Crystal  Symmetry  Case  Method  Remark  Result  observed
VIn$_{3}$O$_{4}$  No. 44  -  PBEsol  -  mean atomic volume 18 Å^3/atom  -
CoZnB  No. 129  -  AM05  doubtful: it includes the strain energy of another functional's geometry  E$_{form}$ -0.1 eV per atom  -
Zn$_{2}$Mg$_{2}$STe$_{3}$  No. 25  using the Mg$_{2}$Cd$_{2}$STe$_{3}$ cell parameters  PBEsol  doubtful: two programs disagree under PBEsol  lowest ω$_{opt}$(Γ) (< 0 if imaginary) 48.51 cm-1  -
SnAuCu  No. 107  -  SevenNet-0 (machine-learned potential)  -  c$_{44}$ 6.95 GPa; Poisson's ratio (Hill) 0.455  -
Al$_{3}$PdTi$_{2}$  No. 166  -  EAM (force field)  doubtful: it relaxed to a cell whose proportions differ from the given one's by over 8%  lowest ω$_{opt}$(Γ) (< 0 if imaginary) -72.73 cm-1  -
HfThSi2O8  I-4m2  -  MS1  -  mean atomic volume 12 Å^3/atom  -
VTa$_{3}$Hf$_{2}$C$_{6}$  No. 156  -  PET-OMAD-S (machine-learned potential)  -  c$_{44}$ 214.1 GPa; Poisson's ratio (Hill) 0.236; v$_{L}$ (polycrystal) 6.333 km/s; transverse sound velocity v$_{t}$ of the polycrystalline aggregate 3.721 km/s; θ$_{D}$ from elastic constants 553.0 K  -
Al$_{5}$As$_{4}$Sb  No. 82  uniaxially strained by -1.6% along [001]  PBEsol  -  calculated VBM–CBM gap 1.1 eV  -
NiSi2  Fm-3m  +1.5% biaxial strain in the (110) plane  HSE06  -  mean atomic volume 13 Å^3/atom  unstrained NiSi2 (Fm-3m): volume = 13.17 Å³/atom (diffraction)
InRe  No. 191  using the MnIn cell parameters  LDA (VWN)  -  calculated VBM–CBM gap 0.0 eV  -
MnPSe$_{4}$  No. 2  -  HSEsol  -  largest on-site spin moment 3.421 μB  -
SnHf$_{2}$  No. 194  -  HISS  doubtful  electronic density of states near the Fermi level (within about 0.2 eV) 0.247 states/eV per atom  -
Pd$_{2}$ZrYSb$_{2}$  No. 164  -  LDA  -  electronic density of states near the Fermi level (within about 0.2 eV) 0.626 states/eV per atom  -
GeSi4  I-4m2  at 1.5 GPa  evGW@r2SCAN  -  calculated VBM–CBM gap 1.1 eV  Si0.8Ge0.2 (alloy, amorphous): optical gap = 1.62 eV (film, hydrogenated (a-Si1-xGex:H), glow discharge)
rhombohedral Al$_{4}$C$_{3}$  -  +2.4% [11$\bar{2}$0] uniaxial strain, lateral dimensions fixed  HSE06  -  calculated VBM–CBM gap 1.9 eV  unstrained Al4C3 (R-3m): band gap = 2.3 eV (single crystal, optical absorption)
PbCrF6  R-3m  -  r2SCAN  without LO-TO splitting  top zone-centre optical mode 623 cm-1  -
Al$_{7}$Pt  No. 12  -  HISS+SOC  -  calculated VBM–CBM gap 0.0 eV  -
CdZn3Hg2S5Se  Cm  -  PBEsol  -  hole effective mass (harmonic mean over directions) 0.180 m_0; G$_{Hill}$ 22.13 GPa; Young's modulus E in the Hill approximation 59.71 GPa; Poisson's ratio (Hill) 0.349; v$_{L}$ (polycrystal) 4.041 km/s  -
CdPdRhSc  No. 216  -  PBEsol  -  mean atomic volume 16 Å^3/atom  -
MnAuCuGeSe$_{4}$  No. 82  -  r2SCAN  -  E$_{form}$ -0.4 eV per atom  -
Au$_{2}$RhLa  No. 139  -  r2SCAN  -  E$_{form}$ -0.6 eV per atom  -
Hg$_{2}$ZnO$_{3}$  No. 9  -  PBEsol+D3(BJ)  doubtful: it includes the strain energy of another functional's geometry  E$_{form}$ -0.6 eV per atom  -
AlInBa  No. 139  -  optB88-vdW  -  electronic density of states near the Fermi level (within about 0.2 eV) 0.612 states/eV per atom  -
AlIrRuHf  No. 216  uniaxially strained by +1% along [111]  HSEsol  -  calculated VBM–CBM gap 0.6 eV  -